Q: What does PET-OMAD-S (machine-learned potential) give for TiTaSiGe (Pmmm)?
A: The formation energy is -0.41 eV/atom.

Task: estimate the DFT-PBE result for lithium tetrathiophosphate (I-42m) (biaxial ε∥ = +0.75%, (110) plane) (remark: doubtful).
Answer: hole mass (harmonic mean over directions) 1.504 m_e

When LaTaO4 (Cmc21) at ambient pressure is measured, the volume is 13.61 Å³/atom (diffraction).
Q: What does PET-OMat-S (machine-learned potential) give for LaTaO4 (P-4m2) (at 4 GPa)?
A: The volume is 12.4 Å³/atom.

Q: What does GFN1-xTB (tight binding) give for ordered Ge0.2Si0.8C (P3m1)?
A: The hole mass (harmonic mean over directions) is 0.848 m_e.

Q: What does PET-OMat-S (machine-learned potential) give for NaTiNCl (R3m)?
A: The volume is 15.2 Å³/atom.

Q: What does DFT (LDA) give for EuGe2-type calcium disilicide (-2.25% equibiaxial strain in (11-20), other strain components zero)?
A: The density of states within about 0.2 eV of the Fermi level is 0.189 states/eV per atom, the mean Fermi velocity is 6.661 10⁵ m/s and the mean in-plane stress, positive in tension is -3.776 GPa.

Q: What does DFT-PBE give for Y2CoIn8 intermetallic (P4/mmm)?
A: The volume is 23.6 Å³/atom.

Task: estimate the SCAN result for MoVP2 (Imm2) (remark: doubtful: it includes the strain energy of another functional's geometry).
Answer: formation energy -0.75 eV/atom

Q: What does MACE-MPA-0 (machine-learned potential) give for Sn5Cu3O8 (P4mm) (remark: doubtful: it includes the strain energy of another functional's geometry)?
A: The formation energy is -1.11 eV/atom.

Q: What does PBE0@PBE give for palmierite-type Sr3P2O8 (biaxial ε∥ = +1.6%, (0001) plane)?
A: The theoretical band gap is 8.40 eV.

Q: What does DFT-PBE give for Ru5Co intermetallic (P-3m1) (biaxial ε∥ = -3%, (0001) plane)?
A: The lattice constant a is 2.623 Å, the lattice constant c is 25.69 Å, the density is 12.24 g/cm³, the mean distance to the nearest neighbour is 2.593 Å, the shortest distance from Co to its first shell of neighbours is 2.563 Å and the longest distance from Co to its first shell of neighbours is 2.623 Å.

Task: estimate the revTPSS result for L10 titanium monoaluminide (+2% [100] uniaxial strain).
Answer: density of states within about 0.2 eV of the Fermi level 0.869 states/eV per atom, mean Fermi velocity 3.797 10⁵ m/s, energy relative to the unstrained cell 3.169 meV/atom and uniaxial stress, positive in tension 3.095 GPa

Q: What does DFT-PBE give for cobalt monoaluminide (P3m1)?
A: The net magnetic moment is 0.58 μB/atom.

Task: estimate the DFT-PBE result for a sheet of Ga2In2SeTe5 (remark: doubtful).
Answer: ionization energy 4.33 eV

Task: estimate the PW91 result for ZnPbSn2O6 (zinc lead tin oxide) (Cm).
Answer: mean electron effective mass 0.43 m_e

Task: estimate the HSE06@PBE result for a two-dimensional structure of indium monobromide.
Answer: theoretical band gap 3.07 eV

Task: estimate the rev-vdW-DF2 result for Ga4C (gallium carbide) (P-43m).
Answer: density of states within about 0.2 eV of the Fermi level 0.317 states/eV per atom

Task: estimate the MACE-MPA-0 (machine-learned potential) result for ordered PtGe0.125Si0.875 (Cm).
Answer: bulk modulus 187 GPa

Task: estimate the DFT-r2SCAN result for ordered Ta0.75Nb0.25N (C2).
Answer: lattice constant a 4.109 Å, lattice constant b 10.27 Å, lattice constant c 4.109 Å, density 13.25 g/cm³, mean distance to the nearest neighbour 2.216 Å and β of the conventional cell 90.03 °

Q: What does DFT-PBEsol give for ZnMgGa2Ge2 (zinc magnesium gallium germanide) (P3m1)?
A: The formation energy is 0.03 eV/atom.

Task: estimate the PET-OMat-S+D3(BJ) (machine-learned potential) result for WMo3S6Se2 (Pm) (+1% [010] uniaxial strain).
Answer: energy relative to the unstrained cell 1.058 meV/atom and uniaxial stress, positive in tension 1.830 GPa

Task: estimate the DFT-PBE result for Sc6InN7 (scandium indium nitride) (Immm).
Answer: volume 11.8 Å³/atom

Task: estimate the DFT-PBE result for ordered Sc0.75In0.25N (P4/mmm).
Answer: elastic constant C33 316.4 GPa, elastic constant C44 139.1 GPa, Poisson's ratio (Hill average) 0.219, longitudinal speed of sound in a polycrystal 8.224 km/s, transverse speed of sound in a polycrystal 4.932 km/s and elastic Debye temperature 710.8 K

Task: estimate the DFT-r2SCAN result for CaCr2As2O10 (Fddd).
Answer: largest spin moment on one atom 2.370 μB

Q: What does rSCAN give for La2RuVO6 (lanthanum ruthenium vanadium oxide) (P4/mmm) (remark: doubtful)?
A: The density of states within about 0.2 eV of the Fermi level is 0.356 states/eV per atom, the spin polarisation near the Fermi level is 91.73 % and the largest spin moment on one atom is 1.485 μB.

Task: estimate the DFT-PBEsol result for AgAu3O2 (silver gold oxide) (R-3m) (biaxial ε∥ = +0.75%, (0001) plane).
Answer: lowest optical phonon at the zone centre (negative if imaginary) 58.08 cm⁻¹

Measurements on NaCl (Fm-3m) find a volume of 22.19 Å³/atom (diffraction).
Task: estimate the DFT-r2SCAN result for halite (common salt).
Answer: volume 21.8 Å³/atom

When NbGa3 (I4/mmm) at ambient pressure is measured, the volume is 15.65 Å³/atom (293 K, diffraction).
Task: estimate the DFT-PBEsol result for NbGa3 intermetallic (I4/mmm) (at a pressure of 15 GPa).
Answer: volume 14.1 Å³/atom

Task: estimate the MACE-MPA-0 (machine-learned potential) result for a sheet of WSeTe (remark: without LO-TO splitting).
Answer: highest zone-center phonon frequency 262 cm-1

Experimentally, Si0.5Ge0.5 (diamond-type random alloy, Fd-3m) has a highest zone-centre phonon of 490 cm⁻¹ (film, 300 K, Raman scattering).
Q: What does DFT (LDA) give for zinc-blende SiGe (F-43m) (remark: without LO-TO splitting)?
A: The highest zone-center phonon frequency is 412 cm-1.

Q: What does DFT-PBEsol give for La2NiAlO6 (P4/mmm)?
A: The volume is 10.8 Å³/atom.

In experiments on CdCO3 (R-3c), the volume is 11.39 Å³/atom (diffraction).
Q: What does PET-OMAD-S (machine-learned potential) give for calcite-type cadmium(II) carbonate?
A: The volume is 11.4 Å³/atom.